First-principles data

Compound & Symmetry & Case & Method & Remark & Calculated bandgap [eV] & observed \\
\hline
BeLiP & #216 & - & HSE & - & 1.9 & - \\
KSr2O6I & R-3 & - & DD-RSH-CAM & - & 7.1 & - \\
In2O6TiZn & #146 & uniaxially strained by -4.5% along [0001], zero transverse strain & HSE & - & 4.0 & - \\
Ge2Pt2STe & #4 & under 5 GPa pressure & vdW-DF3-opt2 & - & 0.3 & - \\
molybdenum dinitride & #194 & uniaxial [11-20] strain of -1.2% & r²SCAN+rVV10 & - & 1.1 & - \\
GaLiSSe & #24 & +1.5% isotropic strain within the (001) plane & HSE & - & 3.6 & - \\
ClH2LuO2 & #11 & - & r²SCAN & - & 5.4 & - \\
C3Sc2Y4 & #12 & - & GGA-PBEsol & - & 0.0 & - \\
Cu2Au & Cmcm & - & r²SCAN+SOC & - & 0.0 & - \\
BrFISc & #160 & - & DD-PBE0 & - & 3.1 & - \\
AgCdTiZn & #99 & using the TiAgZnIn cell parameters & HISS & - & 0.0 & - \\
NbPd2Pt & P4/mmm & - & HISS & - & 0.0 & - \\
rubidium hydrosulfide & #11 & - & optB88-vdW & - & 3.1 & - \\
CdCu2S4Ti & #121 & uniaxial [100] strain of -0.5% & r²SCAN & - & 0.9 & - \\
nickel oxide & #166 & uniaxially strained by -3% along [1-100], zero transverse strain & r²SCANh & doubtful: the step to a band edge, which was taken from another method's bands, may not hold here & 4.0 & unstrained NiO (R-3m): band gap 4.0 eV (powder, O K-edge x-ray emission and absorption) \\
Hf3S5Te & #156 & - & HSE & - & 0.0 & - \\